Crystal	Symmetry	experimental value	Method	Average volume per atom [Å³ per atom]
Cu2ZnSiS4	P-42_1m	Cu2ZnSiS4 (Pmn21): volume = 18.26 Å³/atom (296 K, diffraction)	r2SCAN meta-GGA	18.0
Li2GaAlS4	I-4	-	HSE06 hybrid DFT	20.0
Sm5NiBi2	Pbam	-	r2SCAN meta-GGA	29.2
Li2SnO3	C2/m	-	r2SCAN meta-GGA	9.9
Lu2UO6	P-3m1	-	r2SCAN meta-GGA	12.3
MgBeSi2P4	I-4	-	HSE06 hybrid DFT	18.7
ZnVO3	P-1	-	HSE06 hybrid DFT	10.8
Al7C3N3	P6_3mc	volume = 10.99 Å³/atom (diffraction)	r2SCAN meta-GGA	11.1
Ge2ClF3	P213	-	r2SCAN+rVV10	17.3
CaNiGe2	Cmcm	-	r2SCAN meta-GGA	18.2
Sc2NiGe6	Cmce	-	BEEF-vdW	18.0
ZrO2	Pbca	ZrO2 (P21/c): volume = 11.74 Å³/atom (diffraction)	r2SCAN meta-GGA	13.3
Hg3Ti5Br10	P21/m	-	rev-vdW-DF2	24.5
K2Li2BaNiAs2S2	Pmma	-	r2SCANh	23.6
YNiGe	Pnma	-	GGA-PBEsol	17.2
CaAlGeN3	Cc	-	r2SCAN meta-GGA	12.5